Simulation summary

With DFT-HSE06, we obtain for Sr5ZrTi4O15 [R-3m] a net spin moment of 0.00 μB per atom.
Calculations on the (100) surface of Cu2MnTe3 [Imm2] with DFT-r2SCAN yield a vacuum work function of 5.21 eV.
As measured, Ba3MgNb2O9 (P-3m1) has a volume of 13.64 Å³/atom (diffraction). With r²SCANh, we obtain for Ba3MgNb2O9 [P-3m1] a cell volume per atom of 13.6 A^3/atom.
With Boltzmann equation in the hybrid HSE06, we obtain for Mg2InSbN4 [Pmn21] a relative weight of the Wigner coherence term in κ_lat at 300 K (BTE with the HSE06 hybrid functional) of 0.22 %, an anisotropy factor κ_lat(max)/κ_lat(min) at T = 300 K from the BTE with the HSE06 hybrid functional of 1.60, a smallest principal value of the lattice thermal conductivity tensor at 300 K (HSE06) of 39.13 W/(m K), a mean relative phonon linewidth at 300 K (BTE, HSE06) of 0.42 % and an orientationally averaged κph at T = 300 K from the BTE with HSE06 force constants of 50.53 W/(m K).